When B2 CoAl in Pm-3m is calculated with r²SCAN, the density of states within about 0.4 eV of the Fermi level is 0.444 states/eV per atom.

We ran LDA (VWN) on Bi4OSTe4 in No. 10 (remark: doubtful: the gap is so narrow that the bands may be crossed or inverted) and found that its theoretical band gap is 0.14 eV.

When a (110)-oriented Co4Pt5Zn surface in No. 123 (5.7 Å thick film) is calculated with PBEsol, the theoretical band gap is 0.00 eV.

When a (110)-oriented SbTaTi2 surface in No. 123 (9.7 Å thick film) is calculated with PBEsol, the density of states within about 0.2 eV of the Fermi level is 0.901 states/eV per atom.

We ran OFR2 on AuIn3 in No. 225 and found that its formation energy is 0.01 eV/atom.

When a neutral Te-on-Zn antisite (site 2 of 3) in Mg3S2Te4Zn3 in No. 8 (supercell size: 36 atoms, reference: pure elements) is calculated with SCAN+rVV10 (remark: doubtful: it includes the strain energy of another functional's geometry), the formation energy is 2.62 eV.

When a neutral vacant Pb site (next to 1 As and 5 I) in AsI5Pb4 in No. 2 (supercell size: 30 atoms, reference: pure elements) is calculated with r2SCAN+rVV10 (remark: doubtful), the formation energy is 2.23 eV.

When imiterite (Ag2HgS2) in P21/c is calculated with r2SCAN+D3(BJ)-ATM, the formation energy is -0.21 eV/atom.

When a neutral Ge-on-Cu antisite (8-fold site) in AlCa2Cu3Ge4 in No. 115 (supercell size: 30 atoms, reference: pure elements) is calculated with optPBE-vdW (remark: doubtful: it includes the strain energy of another functional's geometry), the formation energy is 1.26 eV.

We ran HISS on the (010) surface of CaCuBi in Pnma (9.2 Å film) (remark: doubtful: it includes the strain energy of another functional's geometry) and found that its surface energy is 0.71 J/m2.

When the (001) surface of LaScO3 in P21/m (12.8 Å film) is calculated with HSE06, the theoretical band gap is 4.82 eV. As measured, bulk LaScO3 (Pnma) has a band gap of 6.0 eV (onset of optical conductivity).

When a neutral vacant Ni site (site 3 of 3) in Al2Ni5Zn in No. 65 (supercell size: 32 atoms, reference: pure elements) is calculated with PBEsol, the formation energy is 1.61 eV.

When a neutral vacant Si site in MgO7Si2Zr in No. 5 (supercell size: 33 atoms, reference: pure elements) is calculated with HSE06 (remark: doubtful: it includes the strain energy of another functional's geometry), the formation energy is 15.39 eV.

When a (100)-oriented CuFeSb surface in No. 129 (9.6 Å thick film) is calculated with r²SCAN, the density of states within about 0.2 eV of the Fermi level is 0.365 states/eV per atom, the spin polarisation near the Fermi level is -22.01 % and the largest spin moment on one atom is 3.027 μB.

We ran PET-MAD-S 1.6 (machine-learned potential) on substitutional Cl on the Se site (next to 4 Ca) in BaCa2MgSe4 in No. 63 (substituted fraction x = 1/16) and found that its substitution energy is -0.54 eV.

When a (110)-oriented CuMgPd2 surface in No. 225 (10.7 Å thick film) is calculated with HSE06, the work function is 4.14 eV.

When a neutral Si-on-Pt antisite in Ca2PtSi in No. 160 (supercell size: 28 atoms, reference: pure elements) is calculated with PBEsol (remark: doubtful), the formation energy is 1.28 eV.

We ran HSE06 on Ge3Ni6SiTi in No. 187 and found that its theoretical band gap is 0.00 eV.

When Cd4HgS4Te in No. 8 is calculated with PET-MAD-S 1.6 (machine-learned potential) (remark: without LO-TO splitting), the highest zone-center phonon is 289 cm-1.

We ran SOGGA on Ba2UMnS5O in I4mm and found that its volume is 22.0 Å³/atom.

We ran PBEsol on a neutral Cs interstitial in Cs2SnCl6 in P-3m1 (27-atom cell) (remark: doubtful: the moment doesn't fit the electron count, so bands are partly filled on this k-mesh) and found that its net spin moment of the cell is 0.750 μB and its largest spin moment on one atom is 0.200 μB.

We ran HSE06 on substitutional Zn on the In site in Ba5InPt2 in No. 69 (substituted fraction x = 1/4) and found that its density of states within about 0.4 eV of the Fermi level is 0.632 states/eV per atom.

We ran r2SCAN+rVV10 on a (110)-oriented Co3MoTi4 surface in No. 123 (4.3 Å thick film) and found that its surface energy is 2.40 J/m2.

We ran PBEsol+SOC on substitutional Ga on the Si site in Co3Si in No. 194 (substituted fraction x = 1/6) and found that its density of states within about 0.4 eV of the Fermi level is 1.365 states/eV per atom, its net spin moment of the cell is 18.64 μB, its largest spin moment on one atom is 1.085 μB and its largest orbital moment on one atom, in size is 0.048 μB.

We ran PBEsol on CoMoNi2 in No. 63 and found that its lowest optical phonon at the zone centre (negative if imaginary) is 115.2 cm⁻¹.

When substitutional Co on the Zn site (site 2 of 3) in wadsleyite-type O4SiZn2 (substituted fraction x = 1/8) is calculated with TASK, the net spin moment of the cell is 2.986 μB and the largest spin moment on one atom is 2.724 μB.

When substitutional Mg on the Ti site in C4Nb4TiW in No. 2 (substituted fraction x = 1/4) is calculated with SevenNet-l3i5 (machine-learned potential), the substitution energy is 2.68 eV.

When AgGe3La2Zn4 in No. 21 is calculated with optB88-vdW, the density of states within about 0.4 eV of the Fermi level is 0.316 states/eV per atom.

When the (110) surface of CaTiF6 in Fm-3m (11.6 Å film) is calculated with LDA, the electron affinity is 5.14 eV.

When a (11-20)-oriented AsP2Ta3 surface in No. 187 (6.6 Å thick film) is calculated with HISS, the theoretical smallest direct gap is 0.603 eV.

We ran LDA+U on Sr2La2CoTe2O12 in R-3 and found that its electron effective mass is 0.59 m_e.

We ran HSE06 on a neutral vacant Rh site in Al4EuRhSi2 in No. 123 (32-site supercell) and found that its density of states within about 0.4 eV of the Fermi level is 0.237 states/eV per atom, its spin polarisation near the Fermi level is 2.92 %, its net spin moment of the cell is 27.92 μB and its largest spin moment on one atom is 6.922 μB.